Formula, Space group, Case, Method, Remark, Result, observed
Sn₂PtS₆, "C2/m, No. 12", (001)-plane biaxial strain: -1%, r2SCAN+D3(BJ), -, strain-induced change in total energy 1.324 meV per atom; mean in-plane stress σ∥ (positive = tensile) -0.938 GPa, -
Ba7As3N2, I4/mmm, -, PET-MAD-S 1.6 (machine-learned potential), without LO-TO splitting, ω_max(Γ) 218 cm-1, -
Fe₇Ni, "Cmmm, No. 65", (001)-plane biaxial strain: +3.6%, EAM (force field), -, strain-induced change in total energy 31.52 meV per atom; mean in-plane stress σ∥ (positive = tensile) 11.15 GPa, -
LiHfIrSn, "F4̄3m, No. 216", -, DD-PBE0, -, theoretical smallest direct gap 2.588 eV, -
C₁₀H₂₄As₂O₄, "C2/m, No. 12", -, rVV10, -, frequency of the lowest Γ-point optical mode (negative values denote imaginary frequencies) -174.5 cm-1, -
AgC₂S₂O₆F₆, "P1̄, No. 2", -, rev-vdW-DF2, -, V/N 13.6 A^3/atom, "volume 13.86 Å³/atom (293 K, diffraction)"
Mg₂AgGaTe₃Se, "Cm, No. 8", "Cm site ordering, fraction of unlike pairs = 50%", DFT-PBEsol, -, ΔE relative to the Cm ordered structure (67% unlike pairs) 13.86 meV per atom, -
Bi₂Ge₂O₇, "Fd3̄m, No. 227", +2.4% [001] uniaxial strain, PET-OMAD-S+D3(BJ) (machine-learned potential), -, V/N 11.9 A^3/atom, -